First-principles data

PBEsol run on BaCaTi2O6 [Pm], at 8 GPa finished: lattice parameter a = 3.848 Å, unit-cell parameter b = 5.478 Å, c-axis lattice parameter = 5.497 Å, density ρ = 5.290 g/cc, average nearest-neighbor distance ⟨d_NN⟩ = 2.033 Å, minimum first-shell coordination distance d_min of Ti = 1.871 Å
PBEsol run on BiCr4LiO8 [I-4m2, No. 119] finished: lattice parameter a = 6.093 Å, c-axis lattice parameter = 8.350 Å, density ρ = 5.913 g/cc, average nearest-neighbor distance ⟨d_NN⟩ = 2.007 Å, minimum first-shell coordination distance d_min of Bi = 2.165 Å, longest Bi–X distance (X = first-shell neighbor) = 2.165 Å
PBEsol run on Ge15Si [Pm], at 3 GPa finished: lattice parameter a = 6.829 Å, unit-cell parameter b = 3.955 Å, c-axis lattice parameter = 12.96 Å, density ρ = 5.303 g/cc, average nearest-neighbor distance ⟨d_NN⟩ = 2.414 Å, minimum first-shell coordination distance d_min of Si = 2.386 Å
PBE run on Fe2H2HfTi [Amm2, No. 38], -0.8% biaxial strain in the (001) plane finished: lattice parameter a = 4.161 Å, unit-cell parameter b = 2.962 Å, c-axis lattice parameter = 10.03 Å, density ρ = 9.134 g/cc, average nearest-neighbor distance ⟨d_NN⟩ = 1.862 Å, minimum first-shell coordination distance d_min of Hf = 2.104 Å
LDA run on PbMgS2 [R3m], at 8 GPa finished: lattice parameter a = 3.777 Å, c-axis lattice parameter = 22.63 Å, density ρ = 5.268 g/cc, average nearest-neighbor distance ⟨d_NN⟩ = 2.414 Å, minimum first-shell coordination distance d_min of Pb = 2.650 Å, longest Pb–X distance (X = first-shell neighbor) = 2.650 Å
PBEsol run on tetragonal zirconium trialuminide finished: lattice parameter a = 3.986 Å, c-axis lattice parameter = 17.19 Å, density ρ = 4.187 g/cc, average nearest-neighbor distance ⟨d_NN⟩ = 2.820 Å; vs lab value: a = 4.01, c = 17.3 Å (D0_23), density = 4.1 g/cm³ (tetragonal)
PBEsol run on orthorhombic nickel germanide finished: lattice parameter a = 5.298 Å, unit-cell parameter b = 3.460 Å, c-axis lattice parameter = 5.726 Å, density ρ = 8.312 g/cc, average nearest-neighbor distance ⟨d_NN⟩ = 2.324 Å; vs lab value: a = 5.381, b = 3.428, c = 5.811 Å (on the paper's own axes)
PBEsol run on MoSi8W3 [P2/m, No. 10] finished: lattice parameter a = 4.517 Å, unit-cell parameter b = 4.529 Å, c-axis lattice parameter = 7.835 Å, density ρ = 9.034 g/cc, average nearest-neighbor distance ⟨d_NN⟩ = 2.591 Å, conventional unit cell angle β = 90.14 °
PBE run on GeN4Si2 [P21/m, No. 11], +0.5% biaxial strain in the (100) plane finished: lattice parameter a = 7.776 Å, unit-cell parameter b = 2.998 Å, c-axis lattice parameter = 7.858 Å, density ρ = 3.864 g/cc, average nearest-neighbor distance ⟨d_NN⟩ = 1.760 Å, minimum first-shell coordination distance d_min of N = 1.740 Å
PBE run on Al3As6GaIn2 [Cm, No. 8], +1% biaxial strain in the (010) plane finished: lattice parameter a = 18.29 Å, unit-cell parameter b = 4.134 Å, c-axis lattice parameter = 8.408 Å, density ρ = 4.453 g/cc, average nearest-neighbor distance ⟨d_NN⟩ = 2.525 Å, minimum first-shell coordination distance d_min of Ga = 2.518 Å
rev-vdW-DF2 run on Ge2Se3Sn2Te [Pm, No. 6], +1.6% uniaxial strain along [010] finished: lattice parameter a = 4.582 Å, unit-cell parameter b = 4.152 Å, c-axis lattice parameter = 11.37 Å, density ρ = 5.738 g/cc, average nearest-neighbor distance ⟨d_NN⟩ = 2.707 Å, minimum first-shell coordination distance d_min of Sn = 2.789 Å
r²SCAN+D3(BJ) run on Sb4SeTe5 [Cm, No. 8], at 4 GPa finished: lattice parameter a = 14.83 Å, unit-cell parameter b = 4.131 Å, c-axis lattice parameter = 9.336 Å, density ρ = 7.014 g/cc, average nearest-neighbor distance ⟨d_NN⟩ = 2.811 Å, minimum first-shell coordination distance d_min of Sb = 2.638 Å
PBEsol run on rock-salt vanadium monocarbide [Fm-3m, No. 225] finished: lattice parameter a = 4.116 Å, density ρ = 5.997 g/cc, average nearest-neighbor distance ⟨d_NN⟩ = 2.058 Å, minimum first-shell coordination distance d_min of C = 2.058 Å, longest C–X distance (X = first-shell neighbor) = 2.058 Å; vs lab value: a = 4.15 Å (NaCl type), density = 5.77 g/cm³ (face-centred cubic)
PBEsol run on alpha-Zr [P63/mmc] finished: lattice parameter a = 3.182 Å, c-axis lattice parameter = 5.125 Å, density ρ = 6.741 g/cc, average nearest-neighbor distance ⟨d_NN⟩ = 3.153 Å; vs lab value: a = 3.22, c = 5.123 Å (hcp), density = 6.506 g/cm³ (at STP)
PBE run on HfSe4Zr [Pc, No. 7], -1% biaxial strain in the (010) plane finished: lattice parameter a = 6.353 Å, unit-cell parameter b = 6.767 Å, c-axis lattice parameter = 6.419 Å, density ρ = 7.048 g/cc, average nearest-neighbor distance ⟨d_NN⟩ = 2.656 Å, minimum first-shell coordination distance d_min of Zr = 2.608 Å
PBE run on O6Si2Ti [C222, No. 21], +2% biaxial strain in the (001) plane finished: lattice parameter a = 5.304 Å, unit-cell parameter b = 9.704 Å, c-axis lattice parameter = 5.725 Å, density ρ = 2.255 g/cc, average nearest-neighbor distance ⟨d_NN⟩ = 1.663 Å, minimum first-shell coordination distance d_min of Si = 1.641 Å
rev-vdW-DF2 run on Mo2Se3Te [P3m1, No. 156], +0.8% biaxial strain in the (0001) plane finished: lattice parameter a = 3.387 Å, c-axis lattice parameter = 13.22 Å, density ρ = 7.035 g/cc, average nearest-neighbor distance ⟨d_NN⟩ = 2.581 Å, minimum first-shell coordination distance d_min of Mo = 2.547 Å, longest Mo–X distance (X = first-shell neighbor) = 2.717 Å
LDA run on CdMgTe2 [P3m1, No. 156], -1.5% uniaxial strain along [11-20] finished: lattice parameter a = 4.536 Å, c-axis lattice parameter = 7.418 Å, density ρ = 4.980 g/cc, average nearest-neighbor distance ⟨d_NN⟩ = 2.763 Å, minimum first-shell coordination distance d_min of Cd = 2.777 Å, longest Cd–X distance (X = first-shell neighbor) = 2.783 Å
PBEsol run on 14H-SiC [P3m1] finished: lattice parameter a = 3.081 Å, c-axis lattice parameter = 35.26 Å, density ρ = 3.216 g/cc, average nearest-neighbor distance ⟨d_NN⟩ = 1.886 Å, minimum pair distance r_min around Si sites = 1.886 Å; vs lab value: a = 3.08, c = 35.277 Å (diffraction); SiC (phase not stated): density = 3.21 g/cm³ (300 K)
PBEsol run on Bi2InGaO6 [P-6m2] finished: lattice parameter a = 3.675 Å, c-axis lattice parameter = 12.27 Å, density ρ = 8.082 g/cc, average nearest-neighbor distance ⟨d_NN⟩ = 2.092 Å, minimum first-shell coordination distance d_min of O = 1.855 Å, longest O–X distance (X = first-shell neighbor) = 2.387 Å
PBEsol run on AsGaInP [P3m1, No. 156] finished: lattice parameter a = 4.068 Å, c-axis lattice parameter = 6.703 Å, density ρ = 5.020 g/cc, average nearest-neighbor distance ⟨d_NN⟩ = 2.430 Å, minimum first-shell coordination distance d_min of As = 2.482 Å, longest As–X distance (X = first-shell neighbor) = 2.634 Å
PBEsol run on As3Ga4P [Pc, No. 7], +2% biaxial strain in the (010) plane finished: lattice parameter a = 6.998 Å, unit-cell parameter b = 7.847 Å, c-axis lattice parameter = 6.997 Å, density ρ = 4.900 g/cc, average nearest-neighbor distance ⟨d_NN⟩ = 2.422 Å, minimum first-shell coordination distance d_min of As = 2.445 Å
LDA run on Ge3Si2Sn [Imm2, No. 44], -3% uniaxial strain along [010] finished: lattice parameter a = 4.019 Å, unit-cell parameter b = 11.67 Å, c-axis lattice parameter = 5.749 Å, density ρ = 4.837 g/cc, average nearest-neighbor distance ⟨d_NN⟩ = 2.392 Å, minimum first-shell coordination distance d_min of Si = 2.353 Å
PBE+U run on Cr7O12Sr [Im-3, No. 204] finished: lattice parameter a = 7.504 Å